First-principles data

When ZnMgSe2 in No. 29 (2 + 2 superlattice) is calculated with PBEsol, the density is 4.242 g/cm^3, the mean NN distance is 2.474 Å, the a is 7.081 Å, the lattice parameter b is 8.238 Å, the length of lattice vector c is 6.647 Å and the average distance from Zn to its 4 nearest neighbors is 2.449 Å.

When Sc2YLaO6 in No. 187 (2 + 2 superlattice) is calculated with PBE, the density is 4.738 g/cm^3, the mean NN distance is 2.127 Å, the a is 3.676 Å, the length of lattice vector c is 24.78 Å, the average distance from Y to its 6 nearest neighbors is 2.331 Å and the average distance from La to its 6 nearest neighbors is 2.403 Å.

When Nb2Ta2AsP3 in No. 6 (2 + 2 superlattice) is calculated with PBE, the density is 9.083 g/cm^3, the mean NN distance is 2.548 Å, the a is 6.775 Å, the lattice parameter b is 3.359 Å, the length of lattice vector c is 11.98 Å and the angle between the a and c axes of the conventional cell is 106.4 °.

We ran r2SCAN on Ag4ThLa in No. 191 (1 + 1 superlattice) and found that its density is 9.373 g/cm^3, its mean NN distance is 2.969 Å, its a is 4.856 Å, its length of lattice vector c is 6.962 Å, its average distance from Th to its 14 nearest neighbors is 3.277 Å and its average distance from La to its 14 nearest neighbors is 3.377 Å.

We ran PBEsol on Pb4C2SiGe in No. 6 (1 + 1 superlattice) and found that its density is 8.180 g/cm^3, its mean NN distance is 2.400 Å, its a is 6.996 Å, its lattice parameter b is 4.030 Å, its length of lattice vector c is 7.252 Å and its angle between the a and c axes of the conventional cell is 108.8 °.

We ran r2SCAN on Nb2CN in No. 187 (1 + 1 superlattice) and found that its density is 7.870 g/cm^3, its mean NN distance is 2.243 Å, its a is 3.004 Å, its length of lattice vector c is 5.721 Å, its average distance from N to its 6 nearest neighbors is 2.257 Å and its average distance from C to its 6 nearest neighbors is 2.238 Å.

We ran PBEsol on NiB in No. 62 and found that its density is 7.337 g/cm^3, its mean NN distance is 1.946 Å, its a is 5.424 Å, its lattice parameter b is 2.959 Å, its length of lattice vector c is 3.921 Å and its average distance from Ni to its 7 nearest neighbors is 2.135 Å. When NiB (CrB type, Cmcm) is measured, the density is 7.13 g/cm³.

We ran PBEsol on PtAg2Au2 in P2/m (1 + 1 superlattice) and found that its density is 16.40 g/cm^3, its mean NN distance is 2.820 Å, its a is 4.923 Å, its lattice parameter b is 2.820 Å, its length of lattice vector c is 11.87 Å and its angle between the a and c axes of the conventional cell is 98.55 °.

When CuPtCo2 in No. 10 is calculated with PBEsol, the density is 12.98 g/cm^3, the mean NN distance is 2.545 Å, the a is 4.362 Å, the lattice parameter b is 2.624 Å, the length of lattice vector c is 4.425 Å and the angle between the a and c axes of the conventional cell is 107.9 °.

When Ti2LaKO6 in No. 123 is calculated with PBEsol, the density is 5.208 g/cm^3, the mean NN distance is 2.092 Å, the a is 3.887 Å, the length of lattice vector c is 7.804 Å and the average distance from Ti to its 6 nearest neighbors is 1.954 Å.

When SnAuLu in No. 186 is calculated with LDA, the density is 12.70 g/cm^3, the mean NN distance is 2.785 Å, the a is 4.550 Å, the length of lattice vector c is 7.160 Å and the average distance from Sn to its 10 nearest neighbors is 3.011 Å.

When BAlAs2 in No. 156 is calculated with PBEsol, the density is 4.320 g/cm^3, the mean NN distance is 2.179 Å, the a is 3.654 Å, the length of lattice vector c is 6.237 Å and the average distance from As to its 4 nearest neighbors is 2.278 Å.

When Zr2Ti2SiGe in No. 12 (2 + 2 superlattice) is calculated with PBEsol, the density is 5.961 g/cm^3, the mean NN distance is 2.634 Å, the a is 9.927 Å, the lattice parameter b is 3.815 Å, the length of lattice vector c is 11.15 Å and the angle between the a and c axes of the conventional cell is 90.05 °.

When rock-salt HfC in Fm-3m is calculated with PBE, the density is 12.61 g/cm^3, the mean NN distance is 2.324 Å, the a is 4.647 Å and the average distance from C to its 6 nearest neighbors is 2.324 Å. Experiment gives it a density of 12.67 g/cm³ (fcc) and a = 4.638 Å (fcc).

We ran PBEsol on W2TiRuIr4 in Pmm2 (2 + 2 superlattice) and found that its density is 18.46 g/cm^3, its mean NN distance is 2.682 Å, its a is 2.753 Å, its lattice parameter b is 17.63 Å, its length of lattice vector c is 4.765 Å and its average distance from Ru to its 12 nearest neighbors is 2.717 Å.

When Nb6InMg in No. 115 (2 + 2 superlattice) is calculated with PBEsol, the density is 8.058 g/cm^3, the mean NN distance is 2.660 Å, the a is 5.254 Å, the length of lattice vector c is 10.40 Å, the average distance from Mg to its 12 nearest neighbors is 2.915 Å and the average distance from In to its 12 nearest neighbors is 2.939 Å.

When Cd2ZnHgSe2Te2 in Pm (1 + 1 superlattice) is calculated with PBE, the density is 5.968 g/cm^3, the mean NN distance is 2.645 Å, the a is 7.718 Å, the lattice parameter b is 4.463 Å, the length of lattice vector c is 7.751 Å and the angle between the a and c axes of the conventional cell is 109.6 °.

When AlGaScBP4 in No. 1 (2 + 2 superlattice) is calculated with PBE, the density is 2.966 g/cm^3, the mean NN distance is 2.208 Å, the a is 6.093 Å, the lattice parameter b is 6.914 Å, the length of lattice vector c is 7.346 Å and the average distance from Ga to its 4 nearest neighbors is 2.408 Å.

We ran PBEsol on NiCoSi2Ge2 in No. 160 (4 + 4 superlattice) and found that its density is 6.432 g/cm^3, its mean NN distance is 2.344 Å, its a is 3.858 Å, its length of lattice vector c is 38.34 Å, its average distance from Si to its 4 nearest neighbors is 2.351 Å and its average distance from Ge to its 4 nearest neighbors is 2.398 Å.

We ran PBEsol on Al2LaBaSi2 in No. 191 (2 + 2 superlattice) and found that its density is 4.252 g/cm^3, its mean NN distance is 2.802 Å, its a is 4.351 Å, its length of lattice vector c is 18.41 Å, its average distance from Si to its 3 nearest neighbors is 2.512 Å and its average distance from Al to its 3 nearest neighbors is 2.512 Å.

We ran PBEsol on Ni2PtRuSi4 in No. 6 and found that its density is 8.375 g/cm^3, its mean NN distance is 2.332 Å, its a is 5.467 Å, its lattice parameter b is 3.167 Å, its length of lattice vector c is 6.021 Å and its angle between the a and c axes of the conventional cell is 90.10 °.

We ran PBE on PdAg in No. 156 (4 + 4 superlattice) and found that its density is 10.77 g/cm^3, its mean NN distance is 2.820 Å, its a is 2.851 Å, its length of lattice vector c is 18.77 Å, its average distance from Ag to its 12 nearest neighbors is 2.889 Å and its average distance from Pd to its 12 nearest neighbors is 2.829 Å.

When ZnMgHg2Se2Te2 in No. 25 (1 + 1 superlattice) is calculated with PBE, the density is 6.053 g/cm^3, the mean NN distance is 2.661 Å, the a is 4.435 Å, the lattice parameter b is 4.462 Å, the length of lattice vector c is 12.53 Å and the average distance from Zn to its 4 nearest neighbors is 2.619 Å.

When RuAlBi2O6 in No. 146 (1 + 1 superlattice) is calculated with PBE, the density is 8.867 g/cm^3, the mean NN distance is 2.041 Å, the a is 5.605 Å, the length of lattice vector c is 13.26 Å, the average distance from Ru to its 6 nearest neighbors is 2.077 Å and the average distance from Al to its 6 nearest neighbors is 1.940 Å.

We ran PBE+D3(BJ) on Nb2S2TeSe in R3m (2 + 2 superlattice) and found that its density is 6.083 g/cm^3, its mean NN distance is 2.538 Å, its a is 3.423 Å, its length of lattice vector c is 73.70 Å, its average distance from Se to its 3 nearest neighbors is 2.615 Å and its average distance from Te to its 3 nearest neighbors is 2.793 Å.

We ran PBE on NbTaAsP in No. 25 (1 + 1 superlattice) and found that its density is 9.389 g/cm^3, its mean NN distance is 2.563 Å, its a is 3.381 Å, its lattice parameter b is 3.426 Å, its length of lattice vector c is 11.60 Å and its average distance from Nb to its 6 nearest neighbors is 2.587 Å.

We ran PBEsol on wurtzite AlAs and found that its density is 3.685 g/cm^3, its a is 4.011 Å, its length of lattice vector c is 6.591 Å and its average distance from Al to its 4 nearest neighbors is 2.461 Å. Measurements on AlAs (phase not stated) find a density of 3760 kg/m³ (4 K).

When SnIn3Pd2Au2 in No. 25 is calculated with PBE, the density is 10.81 g/cm^3, the mean NN distance is 2.813 Å, the a is 3.494 Å, the lattice parameter b is 4.364 Å, the length of lattice vector c is 10.78 Å and the average distance from Pd to its 9 nearest neighbors is 2.863 Å.

When SiGeO4 in No. 51 (2 + 2 superlattice) is calculated with r2SCAN, the density is 2.433 g/cm^3, the mean NN distance is 1.640 Å, the a is 5.388 Å, the lattice parameter b is 5.416 Å, the length of lattice vector c is 7.706 Å and the average distance from Si to its 4 nearest neighbors is 1.609 Å.

We ran LDA on Au2PtPd in No. 187 (4 + 4 superlattice) and found that its density is 18.51 g/cm^3, its mean NN distance is 2.775 Å, its a is 2.775 Å, its length of lattice vector c is 37.42 Å, its average distance from Pt to its 12 nearest neighbors is 2.818 Å and its average distance from Pd to its 12 nearest neighbors is 2.793 Å.

When bcc Fe in Im-3m is calculated with PBE, the density is 8.194 g/cm^3, the mean NN distance is 2.450 Å, the a is 2.829 Å and the average distance from Fe to its 8 nearest neighbors is 2.450 Å. In experiments on it, the density is 7870 kg/m³ (at STP) and a = 2.866 Å (bcc, powder XRD).

We ran PBEsol on In3Ga3P5As in Cm (2 + 2 superlattice) and found that its density is 4.695 g/cm^3, its mean NN distance is 2.425 Å, its a is 6.964 Å, its lattice parameter b is 12.06 Å, its length of lattice vector c is 13.39 Å and its angle between the a and c axes of the conventional cell is 99.99 °.